Calculations on Ag₂CsI₃ (P4̄m2, No. 115) with hybrid DFT (HSE06) yield a calculated band gap of 3.07 eV.
With hybrid DFT (HSE06), we obtain for TcTi₁₁Pb₁₂O₃₅F (Fmm2, No. 42) a calculated band gap of 2.73 eV.
With hybrid DFT (HSE06), we obtain for NiMg₄Cu₄O₉ (C2/m, No. 12) a calculated band gap of 3.11 eV.
With hybrid DFT (HSE06), we obtain for CsLi4BaSrLaAl12N16 (I-4) a calculated band gap of 3.72 eV.
Calculations on W₇PbCa₂₃PoO₄₈ (P1, No. 1) with r2SCANh yield a calculated band gap of 2.93 eV.
Calculations on BaSr4O5 (C2/m) with r2SCAN+rVV10 yield a calculated band gap of 3.35 eV.
Calculations on SnHfN₂ (R3̄m, No. 166) with hybrid DFT (HSE06) yield a calculated band gap of 0.11 eV.
With hybrid DFT (HSE06), we obtain for ordered Ba₀.₅Sr₁.₅InO₃Cl (P2₁, No. 4) a calculated band gap of 3.70 eV.
Calculations on PbSrS₂ (P4/mmm, No. 123) with G0W0 with spin-orbit coupling yield a calculated band gap of 0.94 eV.
With G0W0 with spin-orbit coupling, we obtain for cubic perovskite strontium germanate a calculated band gap of 2.57 eV. In the lab, it shows a band gap of 2.7 eV (cubic perovskite).
Calculations on Bi2Te3 (P63mc) with hybrid DFT (HSE06) yield a calculated band gap of 0.98 eV. Experimentally, Bi2Te3 (rhombohedral tetradymite, R-3m) has a band gap of 0.13 eV (earlier experiments).
Calculations on MnIn14GeTe8Se16 (Cm) with r2SCAN+rVV10 yield a calculated band gap of 1.26 eV.
With hybrid DFT (HSE06), we obtain for Ag2GeSe2S (Cmc21) a calculated band gap of 1.07 eV.
Calculations on Mn₈Sr₅Ba₄GeO₂₇ (R3̄m, No. 166) with hybrid DFT (HSE06) yield a calculated band gap of 3.64 eV.
Calculations on Mg₁₁Ba₆F₃₄ (P1̄, No. 2) with DFT (r2SCAN) yield a calculated band gap of 7.74 eV.
Calculations on Al₅Lu₂GdO₁₂ (I4₁22, No. 98) with hybrid DFT (HSE06) yield a calculated band gap of 6.26 eV.